In experiments on MgZnO2 (alloy, P63mc), the band gap is 4.5 eV (film).
Task: estimate the HSE result for MgZnO2 [P-6m2] (-0.75% biaxial strain in the (10-10) plane).
Answer: calculated lowest direct bandgap 3.788 eV

Task: estimate the WC result for GeSi$_{2}$O$_{6}$ [#5].
Answer: calculated E$_{g}$ 4.55 eV

Task: estimate the WC result for antiperovskite Cr3GaN [Pm-3m].
Answer: density of states within about 0.2 eV of the Fermi energy 1.010 states/eV per atom

Task: estimate the PBE+D3(BJ) result for NbPtSe4 [P2/m].
Answer: average volume per atom 21.4 Å^3/atom

Q: What does PET-MAD-S 1.6 (machine-learned potential) give for In2Ga3AlP6 [Cm] (remark: without LO-TO splitting)?
A: The maximum zone-center phonon frequency (no LO-TO splitting) is 435 cm^-1.

Q: What does GGA-PBEsol give for Cs$_{2}$Pb$_{2}$Cl$_{3}$IBr$_{2}$ [#25]?
A: The a is 5.576 Å, the cell parameter along the b axis is 6.085 Å, the c-axis length is 11.59 Å, the crystallographic density D$_{x}$ is 4.533 g/cm^3, the mean nearest-neighbor separation is 3.060 Å and the shortest bond length from Pb to its first coordination sphere is 2.796 Å.

Task: estimate the GGA-PBE result for Al4PAs3 [R3m].
Answer: elastic stiffness c13 35.19 GPa, elastic stiffness c33 142.4 GPa, elastic stiffness c44 36.70 GPa, ν$_{H}$ 0.255, theoretical Vickers hardness (H$_{v}$, empirical model) 6.274 GPa and polycrystalline longitudinal sound velocity 6.182 km/s

Q: What does PBE+D3(BJ) give for ZrTaS3Te [P3m1]?
A: The crystallographic density D$_{x}$ is 6.459 g/cm^3, the mean nearest-neighbor separation is 2.570 Å, the a is 3.418 Å, the c-axis length is 12.60 Å and the mean bond length between the Ta site and its 6 nearest neighbours is 2.495 Å.

Q: What does PET-OMat-S (machine-learned potential) give for HfTa$_{2}$NbN$_{4}$ [#187] (+2.4% biaxial strain in the (0001) plane)?
A: The elastic strain energy is 23.07 meV per atom and the direction-averaged in-plane stress σ$_{ip}$ (positive for tension) is 13.67 GPa.

Measurements on Co4Nb2O9 (P-3c1) find a = 5.174, c = 14.146 Å (297 K, diffraction).
Q: What does PBE+U give for Co4Nb2O9 [P-3c1]?
A: The a is 5.218 Å and the c-axis length is 14.27 Å.

Q: What does PET-MAD-S 1.6 (machine-learned potential) give for BaSrTi$_{2}$O$_{6}$ [#6] (at 6 GPa)?
A: The average volume per atom is 12.0 Å^3/atom.

Task: estimate the PBE+D3(BJ) result for TiH$_{2}$Br$_{2}$ [#65].
Answer: calculated lowest direct bandgap 0.742 eV

Q: What does GGA-PBEsol give for GaAl$_{2}$Sb$_{3}$ [#119]?
A: The average volume per atom is 29.1 Å^3/atom.

Q: What does TPSS give for Cd$_{2}$HgZnS$_{4}$ [#156] (-0.8% biaxial strain in the (0001) plane)?
A: The effective mass of electrons is 0.11 m_0.

Task: estimate the PBE+D3 result for Ga$_{2}$NP [#156].
Answer: density of states within about 0.2 eV of the Fermi energy 0.083 states/eV per atom

Q: What does PET-OMat-S (machine-learned potential) give for Hf$_{3}$Mn [#123]?
A: The G$_{Hill}$ is 40.02 GPa, the Hill Young's modulus E$_{H}$ is 107.4 GPa, the ν$_{H}$ is 0.342, the polycrystalline longitudinal sound velocity is 3.590 km/s, the transverse elastic wave velocity in the polycrystal is 1.760 km/s and the Debye temperature from elastic constants is 220.6 K.